Computed values

Cs4MgCdSn2 (C2/m), C2/m order with 33% unlike pairs
functional: PBEsol
formation energy: -0.20 eV/atom

Zn5SeTe4 (I-4)
functional: Stillinger-Weber (force field)
V/N: 27.2 Å³/atom

Nb4W5Mo (P4/mmm), -2.4% uniaxial strain along [100]
functional: WC
mean density of states in a window of roughly ±0.2 eV centred on E_F: 0.514 states/eV per atom

Fe-Al-Sn compound Fe14AlSn (Cmmm), (010) in-plane biaxial strain of -1%
functional: PBEsol
lattice constant a: 5.759 angstrom
b: 8.039 angstrom
unit-cell parameter c: 7.890 angstrom
density ρ: 8.433 g/cm^3
avg. NN distance r_NN: 2.408 angstrom
minimum first-shell distance around Al: 2.472 angstrom

barium strontium platinum germanide (BaSrPt2Ge6) (Amm2)
functional: TM
remark: doubtful
mean density of states in a window of roughly ±0.2 eV centred on E_F: 0.330 states/eV per atom

cobalt digermanide (I4/mcm)
functional: HSE06
elastic stiffness c33: 307.6 GPa
elastic stiffness c44: 36.25 GPa
polycrystalline Poisson's ratio ν (Hill average): 0.311
speed of sound (longitudinal, polycrystalline): 5.524 km s⁻¹
isotropic aggregate V_S: 2.894 km s⁻¹
Debye temperature (elastic): 405.4 K

Cu2ZnGeS2Se2 (C2)
functional: HSE06
calculated lowest direct bandgap: 1.331 eV
experiment: Cu2ZnGeS2Se2 (alloy, I-4): band gap 1.69 eV (film, external quantum efficiency edge)

Ag3SeH (Pm-3m)
functional: r²SCAN
V/N: 15.7 Å³/atom

TaS2 (R-3m)
functional: r²SCAN+D3(BJ)
V/N: 19.7 Å³/atom
experiment: TaS2 (Fmm2): volume 35.06 Å³/atom (diffraction)

Ta-Ir-Co compound TaIrCo4 (F-43m), (001) in-plane biaxial strain of -1.5%
functional: LDA
mean density of states in a window of roughly ±0.2 eV centred on E_F: 1.738 states/eV per atom
spin polarisation near the Fermi level: -47.18 %
largest on-site spin moment: 0.742 μB

lutetium selenide (LuSe5) (Cmcm), at 4.5 GPa
functional: r²SCAN+D3(BJ)
lattice constant a: 3.814 angstrom
b: 13.83 angstrom
unit-cell parameter c: 10.77 angstrom
density ρ: 6.660 g/cm^3
avg. NN distance r_NN: 2.586 angstrom
minimum first-shell distance around Se: 2.421 angstrom

Bi2S3 (Pccn), +1.6% biaxial strain in the (001) plane
functional: PBEsol
V/N: 27.9 Å³/atom
experiment: unstrained Bi2S3 (Pnma): volume 24.91 Å³/atom (diffraction)

manganese metagermanate ilmenite
functional: PBEsol
V/N: 10.5 Å³/atom
experiment: MnGeO3 (Pbca): volume 12.20 Å³/atom (diffraction)

antimony selenobromide (P6_3mc)
functional: HSE06+D3
incompressibility: 19 GPa

Pu2SOBr2 (P-4m2)
functional: PBEsol
density ρ: 8.466 g/cm^3
avg. NN distance r_NN: 2.790 angstrom
lattice constant a: 4.557 angstrom
unit-cell parameter c: 6.575 angstrom
mean first-shell distance at the Br site: 2.996 angstrom

Cu2ZnSnS4 (I-4)
functional: GLLB-SC
calculated lowest direct bandgap: 1.371 eV

Cd4S3Te (Cmmm)
functional: M06-HF
calculated lowest direct bandgap: 5.189 eV

GeFBr (C2/m)
functional: TASK
directionally averaged hole effective mass (harmonic mean): 0.990 m0

C4H6N2Te2Ge (Pmmn), at 2 GPa
functional: CAM-B3LYP+SOC
calculated lowest direct bandgap: 5.702 eV

LiAu4Sn (F-43m)
functional: r²SCAN
mean density of states in a window of roughly ±0.2 eV centred on E_F: 0.546 states/eV per atom

Sc-Pt-Pd-Ni compound Sc4Pt2PdNi (R-3m)
functional: PET-OMat-S (machine-learned potential)
V/N: 17.5 Å³/atom

Ti-Nb-Ir compound Ti5Nb4Ir (P4/mmm)
functional: PBEsol
calculated energy gap: 0.00 eV

Sc-Au-Al compound Sc2AuAl (P4/mmm), with the lattice vectors of Sc2AuIn
functional: r²SCAN+SOC
calculated energy gap: 0.00 eV

calcium nickel nitride (Ca2NiN2) (C2/m), +0.5% uniaxial strain parallel to [010]
functional: vdW-DF3-opt1
mean density of states in a window of roughly ±0.2 eV centred on E_F: 0.364 states/eV per atom

TiVRh (P2/c), at 5 GPa
functional: optB88-vdW
mean density of states in a window of roughly ±0.4 eV centred on E_F: 1.020 states/eV per atom

AgPS3 (Immm)
functional: r²SCAN
median photon energy hν for optical transitions: 6.553 eV

Ba2SrI6 (P-62m)
functional: HSE06
calculated energy gap: 3.81 eV

NiP (Cmcm)
functional: SG4
mean density of states in a window of roughly ±0.4 eV centred on E_F: 0.477 states/eV per atom

Cr-W-Mo compound Cr3W6Mo2 (C2/m)
functional: PET-OMat-S (machine-learned potential)
lowest Γ-point phonon frequency excluding acoustic modes (imaginary reported as negative): 60.88 cm^-1

NaLaNiCuAs2 (P-6m2), (0001) in-plane biaxial strain of +0.8%
functional: PBEsol+DMFT
maximum dynamically screened moment of a d shell in the paramagnetic state: 0.151 μB
instantaneous d-shell moment (maximum over sites): 0.999 μB
mass enhancement m*/m: 1.330

MoAsF6 (R-3)
functional: WC
net magnetization: 0.38 μ_B/atom

Nb-W-Mo compound NbW3Mo (Fmm2), at 4 GPa
functional: PBEsol
mean density of states in a window of roughly ±0.2 eV centred on E_F: 0.444 states/eV per atom